Simulation summary

Q: What does r2SCAN+D4 give for AlSe2O5F (space group #13)?
A: The average volume per atom is 14 A^3/atom.

Q: What does Boltzmann equation in r2SCAN give for GaLiGe2N4 (space group #82) (temperature: 300)?
A: The isotropic average of the lattice thermal conductivity at 300 K at the r2SCAN level is 73.4 W/mK, the κ_lat along the lowest-conductivity axis (T = 300 K, BTE, r²SCAN) is 68.49 W/mK, the lattice thermal conductivity anisotropy ratio κ_max/κ_min at 300 K (BTE, r2SCAN) is 1.22, the ⟨Γ/ω⟩ (phonon BTE, r2SCAN, 300 K) is 0.33 % and the fraction of the phonon thermal conductivity carried by interband tunneling at 300 K (r2SCAN BTE) is 0.14 %.

Task: estimate the DFT (r2SCAN) result for InAgBa2P2H2 (space group #53).
Answer: average volume per atom 22 A^3/atom

Task: estimate the hybrid DFT (HSE06) result for Ce2Rb2S5 (space group #64).
Answer: calculated energy gap 1.5 eV

Q: What does r2SCAN+rVV10 give for PdGeTe (space group #198)?
A: The bulk elastic modulus is 101 GPa.

Task: estimate the DFT (r2SCAN) result for WVCrO6 (space group #102).
Answer: calculated direct gap Eg^dir 0.56 eV

Task: estimate the DFT (PBEsol) result for Cu2Pd2Ba3 (space group #166).
Answer: e-ph-limited resistivity at 300 K, minimised over current direction 20.31 μΩ cm, resistivity anisotropy ρ_max/ρ_min 1.69, ρph(77 K) from Ziman's resistivity formula 5.06 μΩ cm, phonon-limited (1/ρ)(dρ/dT) at T = 300 K 0.343 % per K, electron momentum relaxation time at 300 K (Drude model) 20.3 fs and plasma frequency (PBEsol) 3.20 eV

Q: What does r2SCAN, with independent particles give for Zn2IrOs3Ta2 (space group #224)?
A: The k (film, λ = 365 nm) is 3.60 and the n (film, λ = 365 nm) is 4.46.

Q: What does DD-r2SCANH with spin-orbit coupling give for Ga2GeO5 (space group #44)?
A: The bandgap difference (lowest direct − fundamental, DD-r2SCANH) is 0.00 eV.

Task: estimate the AMSET (on r2SCAN's bands) result for GaSc3O6 (space group #148).
Answer: electron mobility in the photodiode 16.8 cm²/(V s) and hole drift mobility in the photodiode 12.2 cm²/(V s)

Q: What does DFT (r2SCAN) give for NaCu2AsS4 (space group Pmn21)?
A: The volumetric mass density is 3.62 g/cm³, the energy relative to competing phases is 38 meV/atom and the cohesive energy per atom is 3.42 eV atom⁻¹.

Task: estimate the HSE06 with spin-orbit coupling where it matters, averaged at 300 K, over all directions result for ZrNb2WO20As4 (space group #79).
Answer: HSE06 mean hole effective mass mh* 4.56 mₑ

Task: estimate the HSE06+D3 result for NOBF4 (space group #62).
Answer: formation enthalpy -2.0 eV atom⁻¹

Q: What does Meep, on r2SCAN give for Os2IrSi4 (space group I41/a)?
A: The WGP extinction ratio at 365 nm is 38.8 dB and the transmission of the wire grid at 365 nm is 61 %.

Q: What does r2SCAN+rVV10 give for BiCuBa2 (space group #225)?
A: The volumetric mass density is 6.43 g/cm³, the energy relative to competing phases is 179 meV/atom and the cohesive energy per atom is 3.38 eV atom⁻¹.

Q: What does hybrid DFT (HSE06) give for In3Tl2Rh5Nb5Li5 (space group #5)?
A: The calculated direct gap Eg^dir is 1.35 eV and the bandgap calculated with spin–orbit coupling (SOC) is 1.12 eV.

Q: What does r2SCAN+rVV10 give for GeSiAs2 (space group #156)?
A: The calculated direct gap Eg^dir is 0.98 eV.

Q: What does DFT (r2SCAN) give for ZnGa2GeN4 (space group I-42m)?
A: The magnetization M is 0.0 μB/atom.

Q: What does r2SCAN+D4 give for a (10-17) slab of W6Ta (space group #166)?
A: The workfunction is 4.8 eV.

Q: What does r2SCAN+rVV10 give for AlB2-type VB2?
A: The average volume per atom is 8 A^3/atom.
Measurements on it find a volume of 7.82 Å³/atom (diffraction).

Task: estimate the DFT (r2SCAN) result for a (11-20) slab of HgGe5Si2SbAs (space group #156).
Answer: surface energy per unit area 0.9 J/m2

Task: estimate the r2SCAN+U result for AlV2O4 (space group I41/amd).
Answer: formation enthalpy -2.8 eV atom⁻¹

Q: What does r2SCAN+DMFT at 600 K with a fixed double counting, paramagnetic, with an assumed rate for phonons give for Fe4GeSe6 (space group P-4m2) (double counting: fixed, bands: r2scan, kelvin: 600)?
A: The Seebeck coefficient S of the paramagnetic phase at T = 600 K from DMFT is -4 uV/K.

Q: What does r2SCAN+rVV10 give for Ni3GaTe2 (space group P63/mmc)?
A: The formation enthalpy is -0.2 eV atom⁻¹.

Task: estimate the DFT (r2SCAN) result for the (103) surface of YMnCo4 (space group I-4m2).
Answer: surface energy per unit area 2.0 J/m2

Q: What does DFT (PBEsol) give for LiCa2Ni3H9 (space group P-3m1)?
A: The average volume per atom is 8 A^3/atom.

Q: What does DFT (r2SCAN) give for SrZnOTe (space group P63mc)?
A: The calculated direct gap Eg^dir is 2.48 eV.

Task: estimate the G₀W₀@r2SCAN, with spin-orbit coupling where it matters, at 300 K result for ilmenite-type LiAsO3 (space group #148).
Answer: m*_DOS (holes, G0W0) 14.44 mₑ

Q: What does DFT (r2SCAN) give for InMg (space group #88)?
A: The average volume per atom is 24 A^3/atom.
Experimentally, InMg (P4/mmm) has a volume of 23.03 Å³/atom (diffraction).

Q: What does r2SCANh give for B1 CaTe?
A: The average volume per atom is 32 A^3/atom.
In the lab, it shows a volume of 31.93 Å³/atom (diffraction).

Q: What does r2SCAN+rVV10 give for Au2AgK2 (space group #64)?
A: The magnetization M is 0.0 μB/atom.

Task: estimate the r2SCAN, from the Fermi surface result for Sc2GeTe (space group R-3m).
Answer: average unscreened plasma frequency 2.18 eV